crystal	symmetry	system	theory	remark	result	lab value
MgGeTe2	R-3m	-	LDA	-	computed band gap 0.28 eV	-
Zr4AuGe	I422	-	HSE06	-	computed band gap 0.00 eV	-
RhCo3Zn4	P4/mmm	-	PBEsol+SOC	-	density of states within about 0.2 eV of the Fermi level 1.301 states/eV per atom; largest spin moment on one atom 0.984 μB; largest orbital moment on one atom, in size 0.106 μB	-
WSiC2	Pmc21	-	PBEsol	-	volume 10.9 Å³/atom	-
RuWCN	Amm2	-	r2SCAN	-	formation energy 0.10 eV/atom	-
ordered LaSn0.5Ge0.5	Pm	-	r2SCAN	-	density of states within about 0.4 eV of the Fermi level 0.725 states/eV per atom; highest zone-centre vibration of the computed cell 156.7 cm⁻¹; energy of mixing from LaSn and LaGe in the Cmcm structure 21.06 meV/atom	-
TlVTe3	C2221	-	MACE-MPA-0 (machine-learned potential)	-	formation energy -0.27 eV/atom	-
TlInCl3	R3	-	v2-sregTM	-	hole mass (harmonic mean over directions) 1.234 m_e	-
Ca2CuB	R3m	-	PBEsol	-	formation energy 0.04 eV/atom	-
GaAl5P5As	Cm	+1% biaxial strain in the (001) plane	PBEsol	-	lowest optical phonon at the zone centre (negative if imaginary) 80.73 cm⁻¹; mean electronic relative permittivity 8.948; long-wavelength refractive index (mean over directions) 2.991	-
Sn4Si3C	P3m1	biaxially strained by +2.25% in the (0001) plane, cell otherwise fixed	GAM	-	density of states within about 0.2 eV of the Fermi level 0.088 states/eV per atom; energy relative to the unstrained cell 10.50 meV/atom; mean in-plane stress, positive in tension 3.032 GPa	-
Ca2La2Ru	P4/mmm	-	PBEsol	doubtful	Drude plasma energy (along c) 2.535 eV; resistivity times mean free path, ρλ (along c) 29.79 10⁻¹⁶ Ω m²	-
ZrSSe	P21/m	+1.5% biaxial strain in the (100) plane	optPBE-vdW	-	volume 25.8 Å³/atom	-
4H-ZnS	-	under uniaxial strain of -0.8% in the [0001] direction	PBEsol	-	energy relative to the unstrained cell 0.534 meV/atom; uniaxial stress, positive in tension -0.966 GPa	-
ZrRhNiCu	Pmmm	-	PET-OMAD-S (machine-learned potential)	without LO-TO splitting	highest zone-center phonon 238 cm-1	-
TiRh7	Fm-3m	+1% biaxial strain in the (001) plane	HSE06	-	lowest optical phonon at the zone centre (negative if imaginary) 119.1 cm⁻¹	-
ordered Mg0.5Cd0.5O	R-3m	-	PBEsol	-	computed band gap 1.36 eV	-
Ba2V2O7	C2/m	-	PBEsol	-	hole mass (harmonic mean over directions) 2.725 m_e	-
MgTiAuPt	F-43m	-	PBEsol	without LO-TO splitting	highest zone-center phonon 285 cm-1	-
GaNbO4	C2/m	+0.75% isotropic strain within the (001) plane	r2SCAN	-	longest distance from O to its first shell of neighbours 2.193 Å; strain normal to the (001) plane -0.524 %	-
RbRhO2	R-3m	-	LAK	doubtful	electron effective mass 1.86 m_e	-
Y2PdSn	Amm2	-	vdW-DF	-	volume 26.3 Å³/atom	-
TaInF6	Fm-3m	-	HSE06	-	computed band gap 5.25 eV	-
Sc4InB2S	P-6m2	-	r2SCAN	-	density 3.968 g/cm³; mean distance to the nearest neighbour 2.561 Å; lattice constant a 3.428 Å; lattice constant c 14.32 Å; mean distance from the B site to its 6 nearest neighbours 2.437 Å	-
SrInAlTe4	P4/nbm	at the lattice parameters of BaInAlTe4	HSE06	-	computed smallest direct gap 1.713 eV	-
TiAg2	I4/mmm	-	PBEsol+SOC	-	computed band gap 0.00 eV	-
A15 Cr3Ge	-	-3% isotropic strain within the (111) plane	LDA	-	density of states within about 0.2 eV of the Fermi level 0.734 states/eV per atom	-
ordered Ge0.25Si0.75	P-3m1	-	M11	-	computed band gap 4.69 eV	-
Ba2Tl2O5	Ima2	+2.4% isotropic strain within the (001) plane	r2SCAN+SOC	-	volume 18.6 Å³/atom	unstrained Ba2Tl2O5 (Pnma): volume = 18.17 Å³/atom (diffraction)
Ca4BiTe2Br	I4/mmm	at 2 GPa	r2SCAN	without LO-TO splitting	highest zone-center phonon 194 cm-1	-
KTl2AlF6	Fm-3m	-	mBJ	-	hole mass (harmonic mean over directions) 1.691 m_e	-
C2BiO3	C2/m	-	rVV10	doubtful: two programs disagree under rVV10	lowest optical phonon at the zone centre (negative if imaginary) 52.68 cm⁻¹	-